Calculated properties

HSE06@PBE run on δ-GaSe, two-dimensional (2D) nanosheet, 1 monolayer finished: theoretical smallest direct gap = 2.943 eV [experimental value: GaSe (P63mc): band gap = 3.0 eV (film, 2 layers, 77 K, scanning tunnelling spectroscopy)]
PBEsol run on half-Heusler NiTiSi(110) surface, 7.9 Å thick layer (remark: doubtful: it includes the strain energy of another functional's geometry) finished: surface energy = 2.57 J/m²
PBEsol run on ZrSrO3(100) surface (Pnma, no. 62), 8.7 Å thick layer finished: electron affinity = 2.34 eV
r2SCAN run on Ga3In2As3N2 (C2, no. 5) finished: volume = 19.3 Å³ per atom
PBE run on NiZrSi2(100) surface (Pmn21, no. 31), 7.7 Å thick layer finished: work function = 3.82 eV
PBE+D3(BJ) run on MoWS4 (Pm, no. 6) finished: volume = 17.3 Å³ per atom
rVV10 run on AuSb2GaTe5 (P3m1, no. 156), point defect V(Ga)^{0}, periodic cell with 36 atoms finished: density of states within about 0.4 eV of the Fermi level = 0.505 states/eV per atom
HSE06@PBE run on HgPbS2(11-20) surface (R3m, no. 160), 8.2 Å thick layer finished: theoretical smallest direct gap = 2.366 eV
PBEsol run on NbTaAsP(010) surface (Imm2, no. 44), 5.1 Å thick layer (remark: doubtful: the cell's symmetry or starting geometry may have kept it from a lower structure) finished: surface energy = 2.84 J/m²
WC run on ZrHfO4(100) surface (Pmmn, no. 59), 7.1 Å thick layer finished: theoretical smallest direct gap = 3.586 eV
PBEsol run on NiFe2(010) surface (Immm, no. 71), 6.8 Å thick layer finished: net moment = 2.03 μB per atom
r2SCAN run on tetragonal LaOCl, point defect S(Cl), sublattice concentration 1/16 (remark: doubtful) finished: largest spin moment on one atom = 0.673 μB
RPBE run on Li2FCl (P3m1, no. 156) finished: theoretical band gap = 5.57 eV
PET-OMAD-S (machine-learned potential) run on TaTiCN(11-20) surface (R3m, no. 160), 9.2 Å thick layer finished: surface energy = 3.25 J/m²
HSE06 run on Al5P3N2(11-20) surface (R3m, no. 160), 7.2 Å thick layer finished: ionization potential = 5.93 eV
BLYP+D3 run on InGaSSe, Cd substituting for In in a sheet, 1 in 9 (remark: doubtful) finished: net spin moment of the cell = 0.000 μB, largest spin moment on one atom = 0.000 μB